{"compound": "GaInPAs", "space_group": "No. 156", "system": "+2.25% strain applied along the [0001] axis", "method": "LDA", "remark": "doubtful: the gap is so narrow that the bands may be crossed or inverted", "calculated smallest direct gap [eV]": 0.087}
{"compound": "PbV₂O₆ (lead metavanadate)", "space_group": "No. 12", "system": "+1% (001) biaxial strain", "experiment": "unstrained PbV2O6 (Pnma): band gap = 2.6 eV", "method": "HSE06", "calculated smallest direct gap [eV]": 3.347}